delta-GaSe (P6₃mc, #186), +1% uniaxial strain along [11-20]
functional: PBEsol+D3
V/N: 23.9 A^3/atom
experimental value: unstrained GaSe (P63mc): volume = 24.41 Å³/atom (diffraction)

trigonal Nb₃Se₂Te₄ (P3m1, #156)
functional: r²SCAN+rVV10
V/N: 26.3 A^3/atom